K2V3O8 (P4bm): theory against experiment

Highest zone-center phonon (calculated without LO-TO splitting)
- calculated, r2SCAN: 1011 cm⁻¹
- calculated, r²SCAN+U: 1009 cm⁻¹
- measured: 972 cm⁻¹ (fresnoite, single crystal, polarised Raman scattering)

Band gap
- calculated, r²SCAN+rVV10: 1.17 eV
- calculated, r2SCAN: 1.21 eV
- calculated, r²SCANh: 2.38 eV
- calculated, r²SCAN+U: 1.68 eV
- calculated, HSE06: 2.98 eV
- measured: 0.5 eV (optical gap, in the basal plane, ab-plane reflectance with Kramers-Kronig analysis)

Lattice constant c
- calculated, PBE+U: 5.501 Å
- measured: 5.2 Å (fresnoite structure, tetragonal, 300 K, diffraction)
- measured: 5.215 Å (fresnoite, 300 K)

Curie-Weiss temperature
- calculated, r²SCAN+U: 1.4 K
- measured: -17 K (along c, from the ⁵¹V NMR shift, on a single crystal)

Lattice constant a
- calculated, PBE+U: 9.025 Å
- measured: 8.87 Å (fresnoite type, X-ray diffraction)